Calculated properties

YPdGa (#62) by DFT (PBE) => V/N 19.9 Å^3/atom
NaMn2AsTe (P2/m) by r2SCAN+rVV10 => V/N 24.0 Å^3/atom
CoP3 skutterudite by DFT (PBE) => V/N 14.4 Å^3/atom; vs observed: volume 14.33 Å³/atom (diffraction)
K3Mn2Sb3O12 (P1) by r2SCAN+U => V/N 15.3 Å^3/atom